BEEF-vdW predicts that a neutral S vacancy (next to 3 Al and 1 Zn) in ZnAl5S8 in I-4m2 (28-atom cell, from the pure elements) (remark: doubtful: it includes the strain energy of another functional's geometry) has an energy of formation of 2.84 eV.
r2SCAN gives a (100) surface slab of HgZnS2 (about 10 Å thick, orientation given in the ordered crystal's axes, with tellurium in place of the outermost sulfur) an ionization potential (IP) of 5.56 eV.
r²SCAN+rVV10 gives a (010)-oriented surface of lithium peroxide in Pnma, No. 62 (thickness t = 9.8 Å) an ionization potential (IP) of 5.49 eV.
PBEsol gives P_S (next to 6 Hf) in HfZrCS in P-6m2, No. 187 (on 1 of 8 sublattice sites) a density of states N(E) averaged over approximately E_F ± 0.4 eV of 0.192 states/eV per atom.
optB88-vdW predicts that Ti5Ru4Rh in P4/mmm, No. 123 (remark: doubtful: it includes the strain energy of another functional's geometry) has an E_form of -0.80 eV atom⁻¹.
PBEsol predicts that YFe2Ge2 in I4/mmm, No. 139 has a unit-cell edge length a of 3.945 angstrom and a c of 9.940 angstrom. As measured, it has a = 3.968, c = 10.463 Å (ThCr2Si2-type tetragonal, X-ray powder diffraction refinement).
EAM (force field) predicts that a (001)-oriented surface of PtPd2Cu in Cmcm, No. 63 (thickness t = 5.7 Å) has a surface energy per unit area of 1.87 J/m².
MACE-MPA-0 (machine-learned potential) gives Nb5Cu in P2/m, No. 10 a bulk modulus B_0 of 167 GPa.
HSE06 predicts that V_Fe[0] (next to 3 Fe, 8 Ni and 1 Si) in Fe5Ni6Si in C2/m, No. 12 (24-atom supercell, elemental reference states) (remark: doubtful: it includes the strain energy of another functional's geometry) has an energy of formation of 1.47 eV.
r2SCAN gives P_Se in sodium hydrogen selenide in Ama2, No. 40 (on 1 of 16 sublattice sites) (remark: doubtful: the result may have an error that comes from the set-up or the analysis) a largest local spin magnetic moment μ_spin of 0.115 μ_B.
rVV10 gives In2SSe2 in C2/m, No. 12 (remark: doubtful) a harmonic average of the effective mass of holes over crystal directions of 0.721 m₀.
HSE06 predicts that a neutral Cd vacancy in MgCdZn2Te4 in I-4 (40-atom cell) (remark: doubtful: the k-mesh, or the interpolation on it, may be too coarse) has a computed largest energy gap near the Fermi level of 2.115 eV.
HSE06+D3(BJ) predicts that a free-standing 2D crystal of CuBi in Pmma, No. 51 (1-layer-thick film) (remark: doubtful: it includes the strain energy of another functional's geometry) has an E_form of 0.20 eV atom⁻¹.
LDA gives a neutral Sb-on-P antisite in Al5PAs2Sb2 in R3m (70-atom cell) a computed largest energy gap near the Fermi level of 0.620 eV and a computed energy gap between occupied and unoccupied states of 0.620 eV.
PBEsol gives a (100)-oriented surface of RuSn2 in I4/mcm, No. 140 (thickness t = 9.5 Å) a density of states N(E) averaged over approximately E_F ± 0.2 eV of 0.767 states/eV per atom.
HSE06 gives Se_Ag[0] (site 1 of 2) in MgAg2TeSe4 in Imma, No. 74 (32-atom supercell, elemental reference states) (remark: doubtful: it includes the strain energy of another functional's geometry) an energy of formation of 0.74 eV.
LDA predicts that Ga4As3Sb in I-42m, No. 121 has a computed energy gap between occupied and unoccupied states of 0.106 eV.
r²SCAN+rVV10 predicts that TiVC in I-4m2, No. 119 has an average volume per atom of 12.1 Å3/atom.
SOGGA gives a (100) surface slab of ScMnSi (about 8 Å thick, orientation given in the ordered crystal's axes, with vanadium in place of the outermost manganese) an electron work function of 3.95 eV.
SevenNet-l3i5 (machine-learned potential) predicts that Ni4ZrTi3 in I4/mmm (remark: doubtful: the cell and its end members may not have kept one structure) has a formation energy referenced to the I4/mmm phases of NiTi and NiZr of 31.75 meV/atom.
PET-OMat-S (machine-learned potential) gives BaMo3Te3 in P6_3/m, No. 176 an elastic tensor component C44 of 29.18 GPa, a ν_H of 0.264, a polycrystalline longitudinal sound velocity of 3.275 km/s, a polycrystalline transverse sound velocity of 1.855 km/s and a Debye temperature from elastic wave velocities of 204.8 K.
GLLB-SC predicts that a (110)-oriented surface of Ga2PAs in Pca2_1, No. 29 (thickness t = 9.6 Å) has a computed band gap E_g of 1.14 eV. Measurements on bulk GaP0.5As0.5 (alloy, F-43m) find a band gap of 2.05 eV.
HSEsol predicts that a (010)-oriented surface of RbAgHgSe2 in C2/m, No. 12 (thickness t = 8.8 Å) has a computed lowest direct bandgap of 1.963 eV.
mBEEF gives RbIrPoO6 in P312, No. 149 (remark: doubtful: it includes the strain energy of another functional's geometry) an E_form of -1.06 eV atom⁻¹.